DFT results

Compound; Symmetry; System; Method; Remark; Calculated band gap Eg [eV]; measured
CsAu3O2; P-3m1; -; GW (G0W0 from PBE); -; 3.36; -
MgZnSc4O8; F-43m; -; PBEsol; -; 3.61; -
CuS2; Pnnm; -; r2SCAN+D3(BJ); -; 0.00; CuS2 (Pa-3): band gap 0 eV (a metal, no gap)
BaCaSn2O6; Amm2; -; HSE03; -; 2.65; -
KLiBi2O6; R32; at 3 GPa; PBEsol; -; 0.30; -
MoRu2; Fd-3m; -; PBEsol; -; 0.00; -
BaAg2HfTe4; Cmm2; at 4 GPa; GLLB-SC; -; 1.40; -
BaPbSn2F8; -; two-dimensional structure, -1.5% biaxial strain in its plane; HSE06; -; 5.42; -
Sn2Si4CGe5; Cm; at 2 GPa; r²SCAN; -; 0.00; -
BiSbSeTe2; Imm2; +2.25% uniaxial strain along [100]; PBE+D3(BJ); -; 0.00; -
4H-SiC; P6_3mc; +4.5% biaxial strain in the (0001) plane, other dimensions held; GW (G0W0 from PBEsol); -; 2.68; unstrained SiC (4H, P63mc): band gap 3.27 eV (298 K)
Mg10TlGa; C2; -4.5% biaxial strain in the (001) plane, other dimensions held; PBE+D3; -; 0.00; -
tetragonal GeO2; -; -; r2SCAN+rVV10; -; 2.28; band gap 4.68 eV (rutile, 10 K, optical absorption)
rock-salt RbI; -; at 4.5 GPa; GW (G0W0 from PBE); -; 6.32; RbI (rocksalt, Fm-3m) at ambient pressure: band gap 6.1 eV
PbSrHf2O6; Fm-3m; on the lattice of PbSrTi2O6; r²SCAN; -; 4.14; -
CdHgZnSe3; C222_1; -; HSE06@PBE; -; 1.02; -
berndtite (SnS2); P-3m1; -; LDA (VWN)+SOC; -; 1.03; band gap 2.34 eV (indirect absorption edge at 5-300 K)
InGa3Se4; Cm; +2.25% uniaxial strain along [100], other dimensions held; HSE06@PBE; -; 1.37; -
Ti3TaAl8; Imm2; -; PBE; -; 0.00; -
NiCl2; P42nm; -; PBE; -; 0.37; NiCl2 (R-3m): band gap 4.7 eV (single crystal, 100 K, photoconductivity)
NaCl-type NaBr; -; at 4.5 GPa; PBEsol; -; 4.55; NaBr (Fm-3m) at ambient pressure: band gap 7.7 eV (single crystal)
YTaO4; I-4m2; -; LAK; -; 3.15; YTaO4 (P2/c): optical gap 5.1 eV (at an unstated temperature, from absorption and luminescence, on a powder)
MoSn2; P6_222; -; HSE06; doubtful: the step to a band edge, which was taken from another method's bands, may not hold here; 0.75; -
B1 KCl; -; -; PBE0; -; 7.09; band gap 8.7 eV
NiAl3; R-3m; -; PBEsol; -; 0.00; NiAl3 (Pnma): band gap 0 eV (metallic, no gap)
WPb2; P6222; +1% biaxial strain in the (0001) plane; PBE; -; 0.00; -
kesterite Cu2MgSnS4; -; +1% biaxial strain in the (001) plane; PBEsol; -; 0.17; Cu2MgSnS4 (I-4): band gap 1.55 eV (film, optical absorption)
NaLiSc2Se4; P4/mmm; -; PBE; -; 0.00; -
Sn3Ge13; P3m1; -; HSE06; doubtful: the step to a band edge, which was taken from another method's bands, may not hold here; 0.00; -
Ca2PbHf3O9; P4/mmm; on the lattice of Sr2PbHf3O9; PBE; -; 2.80; -
La2Ni2In; P4/mbm; +3.38% shear strain between [100] and [001]; r²SCAN; -; 0.00; unstrained La2Ni2In (tetragonal Mo2FeB2 type, P4/mbm): band gap 0 eV (metallic, no gap)
CaSbO3; Pm-3m; -; PBEsol; -; 0.00; -